Calculated properties

We ran MACE-MPA-0 (machine-learned potential) on BaGe₂O₆Pb (P4/mmm) and found that its volume is 12 Å³/atom.

When V_Ta× in tantalum niobium carbide (TaNbC₂) (P6̄m2) (32-atom cell, chemical potentials of the pure elements) is calculated with PET-OMAD-S (machine-learned potential), the defect formation energy is 5.2 eV.

Experiment gives GaSe (P-6m2) an ionisation energy of 5.4 eV (ultraviolet photoemission in ultrahigh vacuum). We ran PBEsol+D3(BJ) on a two-dimensional crystal of gamma-GaSe (3L) (remark: doubtful) and found that its ionization energy is 5.2 eV.

We ran GGA-PBE on a two-dimensional crystal of Se₄Sn₃Te₂ and found that its work function is 5.3 eV.

When Bi_Pb in C₂PbSi (R3m) (at a (0001) biaxial strain of -1% (ordered structure's axes), site fraction 1/7) is calculated with PBE+D3(BJ), the theoretical widest gap near the Fermi level is 0.314 eV and the theoretical gap between filled and empty levels is 0.000 eV.

When S_W× (next to 6 Se) in SSe₃W₂ (P3m1) (24-atom cell, chemical potentials of the pure elements) is calculated with PET-MAD-S 1.6+D3(BJ) (machine-learned potential), the defect formation energy is 4.5 eV.

We ran DFT-LDA on Ru_Co in cobalt hafnium silicide (Co₂HfSi₂) (I4/mmm) (1 in every 10 substituted) (remark: doubtful: it includes the strain energy of another functional's geometry) and found that its substitution energy is 0.5 eV.

When the (110) intermetallic TiNbRu₂ surface (P4/mmm) (4.4 Å thin film) is calculated with GGA-PBE, the density of states within about 0.2 eV of the Fermi level is 0.908 states/eV per atom.

When Hg_Cd× (site 3 of 5) in cadmium mercury sulfide (Cd₅HgS₆) (P3m1) (36-atom simulation cell) is calculated with r2SCAN meta-GGA, the mean outward shift of the defect site's first shell of neighbours is 0.021 Å and the largest shift of a host atom is 0.032 Å.

We ran Tersoff (force field) on the (101̄0) wurtzite OZn surface (14.2 Å thin film) and found that its surface energy is 0.6 J/m2.

Measurements on CuGaO2 (phase not stated) find an optical gap of 3.6 eV (direct absorption edge, at F and L points). We ran HSE06+D3(BJ) on 2H-CuGaO₂ (P6₃/mmc) and found that its theoretical band gap is 2.2 eV.

When Cs2PbSnBr4Cl2 (I4/mmm) is calculated with GGA-PBEsol, the mean electron mass is 0.14 m_e.

We ran SevenNet-l3i5 (machine-learned potential) on the (11-20) surface of ZrSiC2 (R3m) (6.6 Å film) and found that its surface energy is 1.0 J/m2.

We ran rev-vdW-DF2 on a two-dimensional crystal of Bi₂MnSe₂Te₂ (R3m) (2L) and found that its largest spin moment on one atom is 4.197 μB.

We ran GGA-PBE on a (001) surface slab of niobium carbide (NbC) (approximately 9 Å thick, with Zr on the outermost Nb sites) and found that its mean distance to the nearest neighbour is 2.230 Å, its height between the outermost atoms is 6.859 Å and its distance from a replaced site to the nearest atom of the rest of the film is 2.223 Å.

When ruthenium nickel silicide (RuNiSi₂) (Pmn2₁) is calculated with r2SCAN+rVV10 (remark: doubtful: it includes the strain energy of another functional's geometry), the energy of formation is -0.6 eV/atom.